DFT results

Calculations on ZrIn₂Si (I4/mmm, #139) with WC yield a density of states within about 0.2 eV of the Fermi level of 0.568 states/eV per atom and a mean Fermi velocity of 5.125 10⁵ m/s.

Calculations on WO₃ (P4̄2₁m, #113) (-1.5% equibiaxial strain in (100)) with r2SCAN+rVV10 yield a volume of 13.4 Å³ per atom. As measured, unstrained WO3 (P21/c) has a volume of 13.22 Å³/atom (diffraction).

Calculations on B2 NiAl with LAK yield a volume of 12.1 Å³ per atom. In the lab, it shows a volume of 11.96 Å³/atom (diffraction).

Calculations on BaMg₂O₃ (Immm, #71) with HSE06 yield a computed smallest direct gap of 4.942 eV.

With PBEsol, we obtain for CsRbLiGaH6 (P3m1) a hole mass (harmonic mean over directions) of 0.756 m_e, a shear modulus (Hill average) of 14.38 GPa, a Young's modulus (Hill average) of 34.93 GPa, an elastic constant C11 of 41.60 GPa and an elastic constant C12 of 14.09 GPa.

Calculations on ScTi₂Nb₃Mo₃Ga₃ (Cmm2, #35) with PBEsol (remark: doubtful: it relaxed to a cell whose proportions differ from the given one's by over 8%) yield a computed band gap of 0.00 eV.

With PET-OMat-S+D3(BJ) (machine-learned potential), we obtain for CsRbPb2I6 (Pmn21) a volume of 43.4 Å³ per atom.

With PET-OMAD-S (machine-learned potential), we obtain for Cu₂CdGeS₄ (I4̄2m, #121) (remark: without LO-TO splitting) a top optical phonon of 366 cm⁻¹. In the lab, Cu2CdGeS4 (Pmn21) shows a highest zone-centre phonon of 388 cm⁻¹ (powder, 295 K, micro-Raman).

With r2SCAN+SOC, we obtain for BaAs₃ (C2/m, #12) (+0.8% equibiaxial strain in (001)) a density of states within about 0.2 eV of the Fermi level of 0.048 states/eV per atom.

Calculations on Pb4SeTe3 (P4/mmm) (+1.5% biaxial strain in the (110) plane) with GFN1-xTB (tight binding) yield a volume of 30.1 Å³ per atom.

With r2SCAN, we obtain for CaAl2As2 (R-3m) a hole mass (harmonic mean over directions) of 0.196 m_e, a shear modulus (Hill average) of 44.17 GPa, a Young's modulus (Hill average) of 107.8 GPa, an elastic constant C11 of 133.9 GPa and an elastic constant C12 of 30.24 GPa.

Calculations on TiNb₃B₄ (Cm, #8) with optB86b-vdW (remark: doubtful: it includes the strain energy of another functional's geometry) yield an energy of formation of -0.82 eV per atom.

Calculations on Ga₂C (P6₃/mmc, #194) with HSE12+SOC (remark: doubtful) yield a computed smallest direct gap of 2.488 eV.

With rMS-RPBEl, we obtain for CsRb3N6I2 (P4) an energy of mixing from Rb2N3I and Cs2N3I in the P4/mbm structure of 2.029 meV/atom.

Calculations on ordered Hf₀.₅Ti₀.₅GeO₄ (I4̄, #82) with r2SCAN yield a static permittivity of 22.6.

Calculations on Y₃PdCd₂ (P4/mmm, #123) with PBEsol yield a volume of 23.5 Å³ per atom.